Relaxed structures from a DFT study of interstitial Ru in Sb2Se3 (Pnma)

They can include metastable forms and reference structures, such as a clean host or a free molecule. Learned potentials proposed many of the starting structures, and made any amorphous part.

A periodic cell (RuSb48Se72), relaxed in r2SCAN+rVV10:
121
Lattice="0 11.9659 11.609 0 11.9659 -11.609 -12.0115 0 11.609" pbc="T T T"
Se -0.643 10.988 -7.344
Se -0.663 14.998 -7.285
Se -4.441 11.033 -6.39
Sb -1.736 9.012 -5.357
Sb -1.729 12.993 -5.383
Ru -5.024 14.09 -4.105
Sb -6.143 11.098 -3.974
Se -2.514 7.017 -3.557
Se -2.51 10.989 -3.551
Se -2.642 14.893 -3.59
Se -8.429 11.085 -2.331
Sb -0.35 3.051 -1.966
Sb -0.348 7.008 -1.986
Sb -0.342 10.973 -1.99
Sb -0.408 18.968 -1.996
Se -5.234 13.213 -1.696
Sb -0.36 14.948 -1.748
Se -5.305 9.019 -1.391
Se -5.282 17.115 -1.116
Sb -7.679 13.146 -0.713
Se -1.541 5.032 -0.606
Se -1.524 8.997 -0.617
Se -1.567 12.924 -0.561
Se -1.655 16.971 -0.641
Se -1.55 20.988 -0.618
Sb -7.722 9.192 -0.433
Sb -4.306 7.065 0.438
Sb -4.188 11.062 0.544
Sb -4.228 15.132 0.539
Se -10.464 11.035 0.61
Sb -4.195 19.141 0.66
Se -6.629 11.159 1.429
Se -6.64 7.087 1.614
Se -6.617 15.031 1.598
Sb -11.638 13.012 1.985
Se -3.469 9.118 2.282
Se -3.434 5.03 2.365
Se -3.441 13.028 2.362
Se -3.452 17.056 2.405
Se -3.483 21.122 2.385
Se -9.474 9.019 3.51
Se -9.483 13.025 3.583
Se -9.519 16.993 3.593
Sb -5.702 5.153 3.803
Sb -5.671 9.145 3.815
Sb -5.619 13.052 3.879
Sb -5.697 17.016 3.863
Sb -5.699 21.002 3.966
Se -0.725 18.977 4.199
Se -0.616 11.002 4.34
Se -0.639 14.978 4.326
Se -0.682 7.007 4.36
Se -4.474 7.156 5.136
Se -4.456 2.918 5.231
Se -4.488 15.04 5.248
Se -4.493 19.021 5.25
Sb -10.308 6.996 5.26
Se -4.469 11.062 5.278
Sb -10.294 11.006 5.357
Sb -10.3 14.975 5.401
Sb -10.314 18.935 5.426
Se -7.728 5.489 6.046
Sb -1.813 5.005 6.21
Sb -1.743 16.985 6.232
Sb -1.766 9.006 6.303
Sb -1.739 12.998 6.293
Se -7.617 9.254 6.42
Se -7.544 20.976 6.448
Se -7.194 1.2 6.523
Se -7.565 13.081 6.516
Se -7.586 17.028 6.479
Se -11.372 5.044 7.272
Se -11.367 8.998 7.3
Se -11.36 12.979 7.299
Se -11.481 16.94 7.327
Sb -6.47 7.197 7.618
Sb -6.341 11.114 7.846
Sb -6.386 15.063 7.843
Sb -6.383 19.018 7.813
Sb -6.331 4.072 8.087
Se -2.589 7.016 8.055
Se -2.516 11.029 8.101
Se -2.518 15.013 8.067
Se -8.526 3.269 9.358
Se -8.49 7.033 9.415
Se -8.531 11.073 9.417
Se -8.541 15.077 9.432
Se -8.547 19.054 9.407
Sb -0.337 11.024 9.668
Se -5.332 9.031 10.176
Se -5.373 13.075 10.182
Se -5.373 17.049 10.222
Se -1.526 13.032 11.012
Sb -7.74 9.096 11.16
Sb -7.791 17.082 11.192
Sb -7.736 13.047 11.262
Sb -7.733 5.155 11.434
Sb -4.275 11.078 12.069
Se -10.463 3.055 12.249
Se -10.599 14.983 12.206
Sb -4.241 15.053 12.215
Se -10.569 18.953 12.223
Se -10.479 7.011 12.255
Se -10.477 10.978 12.282
Se -6.673 11.039 13.097
Se -6.634 7.118 13.247
Se -6.654 15.031 13.227
Sb -11.674 5.023 13.6
Sb -11.657 8.996 13.636
Sb -11.8 17.032 13.635
Sb -11.668 21.004 13.595
Sb -11.672 12.949 13.659
Se -3.482 13.024 13.932
Se -9.577 16.955 15.083
Se -9.509 8.973 15.225
Se -9.467 13.003 15.183
Sb -5.744 13.003 15.439
Sb -10.261 10.978 17.01
Sb -10.273 14.997 16.987
Se -11.352 13.014 18.936
Se -11.384 9.013 18.96

A periodic cell (RuSb48Se72, charge -2), relaxed in r2SCAN+rVV10:
121
Lattice="0 11.9659 11.609 0 11.9659 -11.609 -12.0115 0 11.609" pbc="T T T"
Se -0.643 10.902 -7.334
Se -0.664 14.948 -7.296
Se -4.478 11.031 -6.376
Sb -1.754 8.939 -5.393
Sb -1.711 12.888 -5.381
Sb -6.461 11.021 -3.905
Se -2.494 10.925 -3.57
Se -2.462 14.855 -3.597
Se -2.535 6.977 -3.543
Se -8.531 11.067 -2.171
Sb -0.363 2.979 -1.958
Sb -0.371 6.967 -1.966
Sb -0.318 10.905 -1.99
Sb -0.299 14.92 -2.024
Sb -0.326 19.004 -2.036
Se -5.373 9.039 -1.438
Se -5.262 13.188 -1.312
Se -1.522 12.904 -0.69
Se -1.51 16.971 -0.702
Se -1.573 20.951 -0.655
Se -1.578 4.977 -0.636
Se -1.573 8.97 -0.634
Ru -5.803 15.689 -0.484
Sb -7.767 9.048 -0.439
Sb -7.673 13.069 -0.324
Sb -4.747 18.075 0.261
Sb -4.298 7.012 0.48
Se -10.521 10.968 0.643
Sb -4.272 10.997 0.558
Sb -3.526 15.076 0.622
Se -6.676 6.982 1.53
Se -6.655 10.972 1.597
Se -6.825 14.975 1.809
Sb -11.739 12.939 2.011
Se -3.509 4.958 2.239
Se -3.474 20.872 2.231
Se -3.502 8.97 2.315
Se -3.539 12.981 2.385
Se -3.418 17.018 2.469
Se -9.528 8.94 3.504
Se -9.526 12.952 3.537
Se -9.561 16.962 3.566
Sb -5.667 5.013 3.795
Sb -5.544 20.956 3.816
Sb -5.722 8.979 3.936
Sb -5.764 13.001 3.863
Sb -5.734 16.905 3.896
Se -0.684 6.983 4.316
Se -0.695 11.01 4.273
Se -0.697 14.968 4.296
Se -0.653 18.912 4.291
Se -4.489 2.987 5.159
Se -4.494 6.941 5.208
Se -4.512 10.954 5.223
Sb -10.283 6.962 5.341
Sb -10.238 10.9 5.335
Se -4.534 14.937 5.269
Sb -10.299 18.96 5.345
Se -4.479 18.987 5.26
Sb -10.287 14.91 5.364
Sb -1.765 9.014 6.23
Sb -1.771 12.965 6.235
Sb -1.766 4.982 6.263
Se -7.654 9.107 6.325
Sb -1.767 16.945 6.261
Se -7.618 4.893 6.399
Se -7.598 13.004 6.486
Se -7.581 16.991 6.471
Se -7.593 20.95 6.473
Se -11.384 4.977 7.292
Se -11.362 8.927 7.252
Se -11.336 12.916 7.284
Se -11.393 16.946 7.31
Sb -6.275 2.958 7.598
Sb -6.415 10.894 7.742
Sb -6.373 18.972 7.803
Sb -6.404 6.803 7.919
Sb -6.395 14.946 7.855
Se -2.503 7.046 8.019
Se -2.547 10.985 8.057
Se -2.535 14.957 8.067
Se -4.908 4.818 9.038
Se -8.584 10.942 9.356
Se -8.582 14.982 9.398
Se -8.542 18.994 9.395
Se -8.504 6.804 9.536
Se -8.179 3.174 9.604
Sb -0.376 10.968 9.634
Se -5.423 8.861 10.077
Se -5.405 12.968 10.089
Se -5.396 16.979 10.145
Se -1.575 12.963 10.984
Sb -7.796 8.968 11.095
Sb -7.751 12.959 11.182
Sb -7.771 16.984 11.203
Sb -7.935 5.075 11.822
Sb -4.31 14.874 12.024
Sb -4.262 10.761 12.117
Se -10.53 10.963 12.249
Se -10.523 14.945 12.217
Se -10.524 18.941 12.211
Se -10.579 2.971 12.254
Se -10.607 7.014 12.271
Se -6.667 10.938 13.11
Se -6.686 14.943 13.098
Se -6.775 7.02 13.345
Sb -11.756 4.984 13.624
Sb -11.753 9.011 13.633
Sb -11.738 12.96 13.581
Sb -11.69 16.951 13.571
Sb -11.729 20.937 13.579
Se -3.513 12.925 13.85
Se -9.534 8.972 15.144
Se -9.545 12.98 15.104
Se -9.514 16.93 15.114
Sb -5.699 12.931 15.416
Sb -10.285 11.018 16.939
Sb -10.311 14.959 16.939
Se -7.741 12.776 17.878
Se -11.385 9.024 18.884
Se -11.389 12.975 18.88

A periodic cell (RuSb48Se72, charge -1, atomic moments summing to 0.8 μB), relaxed in r2SCAN+rVV10:
121
Lattice="0 11.9659 11.609 0 11.9659 -11.609 -12.0115 0 11.609" pbc="T T T"
Se -0.644 10.97 -7.29
Se -0.67 14.964 -7.271
Sb -1.709 8.937 -5.34
Sb -1.738 12.978 -5.34
Sb -6.4 11.008 -3.743
Se -2.475 10.908 -3.557
Se -2.462 6.952 -3.535
Se -2.494 14.981 -3.539
Se -8.574 10.941 -2.203
Sb -0.351 2.969 -1.954
Sb -0.253 6.911 -1.989
Sb -0.285 10.94 -2.021
Se -5.056 12.907 -2.044
Sb -0.305 14.979 -1.986
Sb -0.351 18.952 -1.986
Se -5.349 16.918 -1.516
Se -5.415 8.993 -1.403
Se -1.448 8.89 -0.68
Se -1.525 4.984 -0.62
Se -1.466 12.968 -0.64
Se -1.522 16.956 -0.63
Se -1.571 20.932 -0.614
Sb -8.195 12.919 -0.437
Sb -7.721 9.064 -0.148
Sb -3.964 10.89 -0.081
Ru -5.718 12.736 0.302
Sb -4.203 14.981 0.422
Sb -4.239 6.963 0.503
Sb -4.228 18.966 0.538
Se -10.604 10.934 0.673
Se -6.647 6.996 1.541
Se -6.614 14.964 1.512
Se -6.946 11.021 1.756
Sb -11.712 12.986 2.04
Se -3.542 9.141 2.104
Se -3.664 12.917 2.134
Se -3.501 5.008 2.293
Se -3.395 17.071 2.345
Se -3.518 20.961 2.298
Se -9.535 8.957 3.544
Sb -5.708 9.153 3.628
Se -9.508 12.994 3.562
Se -9.524 16.964 3.567
Sb -5.58 16.979 3.848
Sb -5.685 13.017 3.937
Sb -5.701 20.96 3.913
Sb -5.666 5.032 3.971
Se -0.672 7.017 4.34
Se -0.659 10.961 4.309
Se -0.633 14.936 4.306
Se -0.624 18.892 4.327
Se -4.444 2.981 5.197
Se -4.479 7.045 5.162
Se -4.489 11.012 5.18
Se -4.421 14.991 5.23
Se -4.479 22.931 5.216
Sb -10.262 10.949 5.349
Se -4.487 18.982 5.254
Sb -10.233 6.941 5.366
Sb -10.281 14.975 5.352
Sb -10.281 18.97 5.392
Sb -1.719 16.94 6.25
Sb -1.769 5.025 6.265
Sb -1.762 8.971 6.252
Sb -1.743 12.954 6.281
Se -7.553 5.053 6.405
Se -7.567 9.023 6.43
Se -7.555 16.922 6.431
Se -7.643 20.863 6.402
Se -7.524 0.992 6.452
Se -7.546 12.991 6.47
Se -11.336 4.935 7.279
Se -11.326 8.958 7.3
Se -11.37 12.955 7.321
Se -11.385 16.988 7.312
Sb -6.351 7 7.695
Sb -6.372 10.961 7.82
Sb -6.362 14.964 7.848
Sb -6.465 18.938 7.761
Sb -6.293 2.925 7.882
Se -2.543 6.992 8.076
Se -2.553 10.985 8.077
Se -2.511 14.954 8.081
Se -8.507 6.97 9.347
Se -8.504 2.954 9.36
Se -8.531 10.992 9.389
Se -8.543 14.956 9.38
Se -8.562 18.971 9.422
Sb -0.385 10.964 9.66
Se -5.358 8.992 10.132
Se -5.378 12.978 10.153
Se -5.38 16.962 10.16
Se -1.56 12.972 11.01
Sb -7.748 8.953 11.142
Sb -7.8 16.988 11.121
Sb -7.709 4.98 11.173
Sb -7.738 12.978 11.252
Sb -4.289 10.968 12.062
Sb -4.293 14.973 12.093
Se -10.477 10.959 12.24
Se -10.474 14.949 12.245
Se -10.51 3.031 12.295
Se -10.462 6.964 12.257
Se -10.5 18.959 12.264
Se -6.648 6.959 13.107
Se -6.665 10.968 13.125
Se -6.662 14.958 13.15
Sb -11.713 5.02 13.601
Sb -11.668 8.972 13.593
Sb -11.676 12.957 13.578
Sb -11.662 16.946 13.608
Sb -11.762 20.908 13.629
Se -3.477 12.956 13.886
Se -9.483 12.936 15.14
Se -9.507 8.974 15.161
Se -9.48 16.929 15.155
Sb -5.651 12.981 15.432
Sb -10.282 10.974 16.959
Sb -10.261 14.923 16.961
Se -11.391 8.996 18.919
Se -11.363 12.953 18.923

A periodic cell (RuSb48Se72, charge +3, atomic moments summing to 0.9 μB), relaxed in r2SCAN+rVV10:
121
Lattice="0 11.9659 11.609 0 11.9659 -11.609 -12.0115 0 11.609" pbc="T T T"
Se -0.624 10.945 -7.268
Se -0.627 14.954 -7.244
Sb -1.771 8.971 -5.314
Sb -1.751 12.963 -5.318
Sb -6.29 10.927 -4.065
Se -2.551 10.927 -3.552
Se -2.556 14.964 -3.554
Se -2.521 6.96 -3.521
Sb -0.353 2.946 -2.056
Sb -0.364 6.932 -1.903
Sb -0.377 10.942 -1.919
Sb -0.38 14.943 -1.925
Sb -0.365 18.963 -1.895
Se -5.359 12.956 -1.728
Se -5.429 9.035 -1.497
Se -5.423 16.873 -1.517
Sb -7.844 12.947 -1.219
Se -1.47 4.904 -0.589
Se -1.586 8.936 -0.597
Se -1.621 12.941 -0.644
Se -1.591 16.949 -0.604
Se -1.474 21 -0.594
Sb -7.798 8.903 -0.462
Sb -4.306 7.073 0.404
Sb -4.311 18.844 0.393
Sb -4.46 11.055 0.483
Sb -4.456 14.868 0.495
Se -10.335 11.207 0.671
Ru -8.5 12.956 1.187
Se -6.724 7.047 1.429
Se -6.883 14.827 1.65
Se -6.885 11.102 1.652
Sb -11.762 12.951 2.121
Se -3.492 5.06 2.21
Se -3.637 9.088 2.222
Se -3.638 16.835 2.223
Se -3.496 20.842 2.204
Se -3.565 12.961 2.3
Se -9.381 8.972 3.61
Se -9.518 12.96 3.576
Se -9.383 16.93 3.627
Sb -5.654 5.033 3.768
Sb -5.653 20.879 3.774
Sb -5.728 8.992 3.958
Sb -5.702 12.961 3.952
Sb -5.728 16.928 3.957
Se -0.6 6.908 4.203
Se -0.585 19.006 4.151
Se -0.661 10.944 4.289
Se -0.661 14.949 4.278
Se -4.492 3.018 5.103
Se -4.486 22.883 5.104
Se -4.455 7.011 5.172
Se -4.474 10.949 5.25
Se -4.476 14.97 5.25
Se -4.453 18.903 5.176
Sb -10.259 6.903 5.322
Sb -10.257 18.994 5.329
Sb -10.29 10.871 5.483
Sb -10.294 15.037 5.507
Sb -1.723 12.934 6.13
Sb -1.767 4.972 6.284
Sb -1.757 8.953 6.281
Sb -1.768 16.925 6.286
Se -7.549 5.042 6.354
Se -7.548 20.858 6.358
Se -7.547 8.964 6.501
Se -7.547 12.957 6.48
Se -7.55 16.942 6.51
Se -11.367 4.994 7.25
Se -11.356 8.935 7.269
Se -11.387 12.945 7.346
Se -11.362 16.962 7.288
Sb -6.289 3.004 7.538
Sb -6.342 6.957 7.811
Sb -6.342 18.938 7.813
Sb -6.352 10.97 7.851
Sb -6.349 14.932 7.86
Se -2.523 10.944 8.02
Se -2.522 14.964 8.022
Se -2.52 6.968 8.089
Se -8.615 3.048 9.052
Se -8.617 22.844 9.056
Se -8.557 6.967 9.35
Se -8.549 10.975 9.376
Se -8.549 14.933 9.376
Se -8.548 18.941 9.366
Sb -0.352 10.977 9.54
Se -5.387 8.95 10.122
Se -5.371 12.95 10.137
Se -5.383 16.96 10.128
Se -1.536 12.953 10.922
Sb -7.793 5.036 11.126
Sb -7.769 8.975 11.187
Sb -7.77 12.951 11.169
Sb -7.763 16.921 11.195
Sb -4.25 10.922 12.035
Sb -4.252 14.987 12.039
Se -10.524 10.954 12.199
Se -10.523 14.924 12.192
Se -10.355 2.776 12.276
Se -10.484 6.951 12.259
Se -10.5 18.938 12.259
Se -6.726 6.892 13.029
Se -6.633 10.929 13.111
Se -6.633 14.973 13.122
Sb -11.693 8.951 13.584
Sb -11.71 12.947 13.561
Sb -11.696 16.933 13.575
Sb -11.536 4.967 13.74
Se -3.448 12.952 13.831
Sb -11.563 20.907 13.777
Se -9.492 8.991 15.119
Se -9.52 12.944 15.101
Se -9.49 16.902 15.108
Sb -5.664 12.951 15.303
Sb -10.272 10.968 16.927
Sb -10.274 14.937 16.913
Se -7.509 12.947 17.879
Se -11.369 8.946 18.882
Se -11.393 12.952 18.859

A periodic cell (RuSb24Se36, charge -2), relaxed in r2SCAN+rVV10 with forces of up to 0.13 eV/Å left:
61
Lattice="0 0 -11.609 0 -11.9659 0 -12.0115 0 0" pbc="T T T"
Sb -4.197 -0.946 -11.074
Se -10.464 -8.982 -11.01
Sb -4.167 -5.081 -11.006
Se -10.443 -5.022 -10.996
Se -10.439 -1.002 -11.007
Sb -4.254 -8.986 -10.945
Se -6.65 -1.099 -10.281
Se -6.89 -9.011 -10.213
Se -6.614 -4.983 -10.215
Sb -11.699 -11 -9.717
Sb -11.735 -6.976 -9.707
Sb -11.649 -3.003 -9.63
Se -3.438 -2.991 -9.324
Se -3.49 -10.902 -9.246
Se -3.405 -7.121 -9.227
Ru -5.134 -8.928 -8.308
Se -9.577 -10.913 -8.06
Se -9.591 -7.007 -8.06
Se -9.484 -2.982 -8.081
Sb -5.642 -2.953 -7.652
Sb -6.31 -11.129 -7.614
Sb -6.327 -6.755 -7.57
Se -0.627 -4.968 -7.359
Se -0.64 -0.974 -7.368
Se -0.676 -8.943 -7.241
Se -4.464 -5.011 -6.511
Se -4.473 -0.877 -6.495
Sb -10.27 -4.991 -6.277
Sb -10.291 -0.968 -6.272
Sb -10.299 -8.96 -6.151
Se -4.133 -8.962 -6.082
Sb -1.846 -10.835 -5.423
Sb -1.816 -7.027 -5.406
Sb -1.793 -2.96 -5.377
Se -7.46 -3.028 -5.251
Se -7.429 -7.135 -5.152
Se -7.453 -10.937 -5.12
Se -11.398 -2.964 -4.373
Se -11.337 -10.967 -4.328
Se -11.327 -6.948 -4.328
Sb -6.073 -9.031 -3.766
Sb -6.264 -4.987 -3.751
Sb -6.227 -1.08 -3.791
Se -2.492 -4.926 -3.558
Se -2.52 -0.985 -3.563
Se -2.365 -8.942 -3.505
Se -8.521 -5.006 -2.385
Se -8.497 -1.046 -2.381
Se -8.424 -9.004 -2.34
Sb -0.332 -0.949 -2.056
Sb -0.143 -8.927 -2.002
Sb -0.305 -4.917 -2.019
Se -5.31 -3.038 -1.653
Se -5.311 -11.079 -1.599
Se -5.315 -6.934 -1.584
Se -1.461 -10.887 -0.689
Se -1.461 -6.933 -0.704
Sb -7.702 -11.047 -0.559
Se -1.49 -2.932 -0.646
Sb -7.697 -7.021 -0.534
Sb -7.673 -3.035 -0.537

A periodic cell (RuSb48Se72, charge -2), relaxed in r2SCAN+rVV10:
121
Lattice="0 11.9659 11.609 0 11.9659 -11.609 -12.0115 0 11.609" pbc="T T T"
Se -0.646 10.95 -7.267
Se -0.714 14.951 -7.223
Sb -1.775 8.925 -5.321
Sb -1.776 12.953 -5.323
Sb -6.344 10.971 -3.732
Se -2.538 6.979 -3.489
Se -2.545 10.938 -3.509
Se -2.534 14.951 -3.517
Sb -0.359 7.007 -1.961
Sb -0.332 14.95 -1.966
Sb -0.21 2.981 -1.878
Sb -0.379 10.972 -1.947
Sb -0.369 18.925 -1.949
Se -5.454 12.927 -1.694
Se -5.371 8.944 -1.55
Se -1.501 4.966 -0.598
Se -1.529 8.975 -0.563
Se -1.539 12.968 -0.598
Se -1.535 16.941 -0.6
Se -1.529 20.924 -0.564
Sb -7.789 12.922 -0.55
Sb -7.717 8.979 -0.421
Sb -4.259 7.02 0.529
Sb -4.226 11.087 0.649
Sb -4.234 18.815 0.636
Se -10.482 10.966 0.679
Sb -4.281 14.95 0.691
Se -6.719 10.986 1.367
Se -6.872 14.942 1.37
Se -6.628 7.046 1.569
Sb -11.726 12.937 1.98
Se -3.44 5.051 2.313
Se -3.482 9.133 2.35
Se -3.486 20.769 2.33
Se -3.55 16.805 2.444
Se -3.559 13.084 2.45
Ru -5.244 14.952 3.387
Se -9.474 8.964 3.599
Se -9.571 12.985 3.609
Se -9.571 16.919 3.611
Sb -5.654 5.038 3.849
Sb -5.668 9.104 4.019
Sb -5.657 20.818 4.011
Sb -6.42 12.781 4.127
Sb -6.414 17.128 4.128
Se -0.641 6.986 4.346
Se -0.635 10.974 4.344
Se -0.643 18.924 4.342
Se -0.652 14.953 4.428
Se -4.463 2.995 5.157
Se -4.44 7.067 5.192
Se -4.43 22.845 5.188
Se -4.496 11.121 5.255
Se -4.488 18.804 5.251
Sb -10.285 6.901 5.441
Sb -10.266 10.902 5.381
Sb -10.338 14.953 5.429
Sb -10.258 19 5.38
Se -4.196 14.949 5.584
Sb -1.772 4.98 6.292
Sb -1.766 9.008 6.293
Sb -1.816 13.029 6.282
Sb -1.813 16.874 6.282
Se -7.502 0.918 6.384
Se -7.507 5.023 6.391
Se -7.521 9.078 6.455
Se -7.52 20.806 6.45
Se -7.494 13.088 6.588
Se -7.493 16.789 6.569
Se -11.339 4.991 7.344
Se -11.392 8.952 7.338
Se -11.416 12.942 7.352
Se -11.413 16.959 7.359
Sb -5.96 14.942 7.746
Sb -6.372 2.964 7.809
Sb -6.344 6.929 7.872
Sb -6.284 10.911 7.89
Sb -6.286 18.974 7.894
Se -2.536 7.001 8.101
Se -2.537 10.968 8.122
Se -2.396 14.951 8.173
Se -8.605 2.974 9.241
Se -8.581 7.055 9.303
Se -8.584 22.829 9.3
Se -8.507 11.059 9.379
Se -8.381 14.951 9.421
Se -8.508 18.833 9.375
Sb -0.358 10.921 9.651
Se -5.451 4.987 9.916
Se -5.36 8.97 10.079
Se -5.27 12.929 10.271
Se -5.268 16.978 10.275
Se -1.496 12.971 11.018
Sb -7.786 4.987 11.06
Sb -7.712 8.934 11.182
Sb -7.722 12.97 11.19
Sb -7.722 16.917 11.188
Sb -4.262 10.921 12.124
Sb -4.221 14.957 12.144
Se -10.49 2.986 12.297
Se -10.48 6.968 12.284
Se -10.464 10.981 12.293
Se -10.467 14.948 12.271
Se -10.457 18.922 12.293
Se -6.723 6.928 12.97
Se -6.629 10.893 13.172
Se -6.581 14.95 13.238
Sb -11.728 5.008 13.583
Sb -11.66 12.965 13.625
Sb -11.661 16.943 13.623
Sb -11.651 8.996 13.671
Sb -11.654 20.91 13.667
Se -3.437 12.886 13.914
Se -9.468 8.967 15.207
Se -9.516 12.98 15.228
Se -9.517 16.922 15.228
Sb -5.643 12.918 15.452
Sb -10.278 11.04 17.053
Sb -10.274 14.953 17.125
Se -11.39 8.984 18.952
Se -11.337 12.944 18.952

A periodic cell (RuSb24Se36, charge -2), relaxed in r2SCAN+rVV10 with forces of up to 0.17 eV/Å left:
61
Lattice="0 0 -11.609 0 -11.9659 0 -12.0115 0 0" pbc="T T T"
Sb -4.269 -4.832 -11.188
Sb -4.29 -8.941 -11.127
Ru -6.596 -2.144 -11.139
Se -10.462 -9.009 -10.95
Se -10.508 -5.06 -10.906
Se -10.59 -1.001 -10.892
Se -6.673 -9.051 -10.142
Se -6.635 -4.587 -10.105
Sb -11.763 -10.931 -9.587
Sb -11.724 -7.06 -9.626
Sb -11.801 -3.06 -9.578
Se -3.531 -11.043 -9.494
Se -3.336 -2.862 -9.491
Se -3.471 -6.941 -9.417
Se -7.069 -1.209 -8.954
Se -9.586 -10.928 -8.038
Se -9.553 -7 -8.038
Se -9.625 -3.074 -8.032
Sb -5.62 -10.941 -7.862
Sb -5.482 -2.98 -7.763
Sb -5.547 -7.003 -7.667
Se -0.652 -0.995 -7.276
Se -0.674 -8.963 -7.223
Se -0.695 -5.003 -7.245
Se -4.349 -8.936 -6.393
Se -4.386 -0.872 -6.365
Sb -10.26 -1.009 -6.268
Sb -10.292 -8.962 -6.193
Se -4.285 -5.228 -6.219
Sb -10.309 -5.048 -6.224
Se -7.443 -3.067 -5.381
Sb -1.745 -10.921 -5.307
Se -7.529 -6.977 -5.252
Sb -1.795 -6.954 -5.306
Sb -1.739 -2.968 -5.315
Se -7.519 -10.975 -5.248
Se -11.348 -10.97 -4.3
Se -11.365 -7.003 -4.256
Se -11.352 -2.982 -4.305
Sb -6.276 -1.045 -3.988
Sb -6.278 -5.015 -3.943
Sb -6.437 -8.986 -3.773
Se -2.493 -8.97 -3.474
Se -2.429 -4.96 -3.482
Se -2.441 -0.98 -3.514
Se -8.683 -0.976 -2.602
Se -8.562 -5.045 -2.425
Se -8.602 -8.979 -2.271
Sb -0.272 -8.915 -1.971
Sb -0.21 -4.967 -1.976
Sb -0.268 -0.936 -1.934
Se -5.325 -11.002 -1.761
Se -5.311 -2.998 -1.596
Se -5.378 -6.987 -1.545
Sb -8.638 -2.929 -0.818
Se -1.483 -10.896 -0.622
Sb -7.766 -7.154 -0.563
Se -1.48 -6.932 -0.626
Se -1.433 -2.982 -0.647
Sb -7.464 -11.767 -0.38
Sb -4.255 -1.014 -0.011

A periodic cell (RuSb24Se36, charge -1, atomic moments summing to 0.8 μB), relaxed in r2SCAN+rVV10:
61
Lattice="0 0 -11.609 0 -11.9659 0 -12.0115 0 0" pbc="T T T"
Sb -8.059 -6.891 -11.541
Sb -4.3 -5.024 -11.378
Sb -3.854 -8.893 -11.252
Sb -4.278 -0.995 -11.162
Se -10.533 -9.026 -10.978
Se -10.516 -1.039 -10.988
Se -10.555 -4.934 -10.903
Se -6.64 -4.995 -10.19
Se -6.655 -0.979 -10.115
Sb -11.739 -11.018 -9.665
Se -6.972 -8.955 -9.593
Sb -11.742 -6.987 -9.614
Sb -11.8 -2.956 -9.603
Se -3.51 -10.91 -9.404
Se -3.462 -6.958 -9.418
Se -3.512 -3.03 -9.428
Se -9.555 -10.995 -8.099
Se -9.544 -6.959 -8.071
Se -9.565 -2.986 -8.087
Sb -5.716 -10.889 -7.924
Sb -5.624 -6.987 -7.84
Sb -5.577 -3.001 -7.655
Se -0.68 -8.963 -7.3
Se -0.685 -4.973 -7.298
Se -0.672 -0.974 -7.263
Se -4.475 -8.959 -6.478
Se -4.36 -4.978 -6.4
Se -4.456 -1.035 -6.388
Sb -10.289 -8.995 -6.303
Sb -10.299 -4.966 -6.268
Sb -10.269 -1.026 -6.273
Sb -1.791 -2.939 -5.366
Sb -1.746 -10.941 -5.327
Sb -1.74 -6.935 -5.321
Se -7.62 -11.014 -5.249
Se -7.53 -7.047 -5.215
Se -7.527 -3.1 -5.225
Se -11.37 -2.99 -4.366
Se -11.353 -10.962 -4.33
Se -11.348 -6.963 -4.313
Sb -6.429 -1.073 -3.977
Sb -6.331 -9.047 -3.945
Sb -6.286 -5.181 -3.713
Se -2.475 -8.963 -3.534
Se -2.451 -4.949 -3.521
Se -2.505 -0.975 -3.531
Se -8.615 -1.131 -2.381
Se -8.359 -8.93 -2.15
Se -8.445 -5.179 -2.134
Sb -0.254 -8.947 -2.005
Sb -0.241 -4.894 -1.986
Sb -0.29 -0.987 -1.998
Se -5.092 -7.031 -1.782
Se -5.385 -10.968 -1.523
Se -5.386 -2.98 -1.542
Se -1.498 -10.956 -0.687
Se -1.418 -6.895 -0.674
Sb -7.816 -2.988 -0.569
Se -1.541 -2.938 -0.649
Sb -7.801 -11.021 -0.447
Ru -6.338 -8.743 -0.335

A periodic cell (RuSb24Se36, charge +3, net moment 1 μB), relaxed in HSE06:
61
Lattice="0 0 -11.609 0 -11.9659 0 -12.0115 0 0" pbc="T T T"
Sb -4.353 -4.981 -11.241
Sb -4.459 -9.036 -11.111
Sb -4.481 -0.937 -11.125
Se -10.328 -9.229 -10.902
Se -10.453 -5.005 -10.911
Se -10.331 -0.761 -10.907
Ru -8.512 -10.985 -10.382
Se -6.771 -5.008 -10.242
Se -6.867 -9.087 -9.961
Se -6.864 -0.884 -9.941
Sb -11.765 -10.98 -9.482
Sb -11.495 -6.988 -9.472
Sb -11.51 -3.029 -9.45
Se -3.533 -10.971 -9.357
Se -3.656 -7.026 -9.438
Se -3.672 -2.956 -9.444
Se -9.562 -10.972 -8.028
Se -9.382 -7.006 -7.967
Se -9.385 -2.961 -7.973
Sb -5.64 -10.947 -7.733
Sb -5.682 -6.935 -7.703
Sb -5.69 -3.008 -7.692
Se -0.49 -4.981 -7.508
Se -0.593 -8.939 -7.251
Se -0.597 -1.009 -7.257
Se -4.435 -4.963 -6.453
Se -4.475 -8.886 -6.411
Se -4.481 -1.032 -6.42
Sb -10.217 -4.977 -6.259
Sb -10.281 -8.876 -6.118
Sb -10.28 -1.075 -6.132
Sb -1.685 -10.936 -5.426
Se -7.498 -11.018 -5.254
Sb -1.736 -6.949 -5.294
Sb -1.744 -2.958 -5.288
Se -7.54 -6.947 -5.152
Se -7.546 -3.097 -5.156
Se -11.339 -6.928 -4.358
Se -11.349 -3.018 -4.357
Se -11.391 -10.96 -4.312
Sb -6.325 -8.987 -3.962
Sb -6.326 -1.061 -3.963
Sb -6.36 -5.019 -3.744
Se -2.475 -8.918 -3.602
Se -2.489 -0.999 -3.599
Se -2.445 -4.967 -3.515
Se -8.619 -8.943 -2.494
Se -8.623 -1.08 -2.491
Se -8.561 -5.008 -2.222
Sb -0.386 -8.942 -1.986
Sb -0.39 -0.936 -1.993
Sb -0.366 -4.937 -1.827
Se -5.374 -10.985 -1.683
Se -5.453 -7.04 -1.486
Se -5.456 -2.958 -1.467
Sb -7.837 -10.997 -1.177
Se -1.577 -10.918 -0.685
Se -1.494 -6.966 -0.558
Se -1.498 -2.903 -0.567
Sb -7.785 -6.963 -0.43
Sb -7.805 -3.084 -0.438
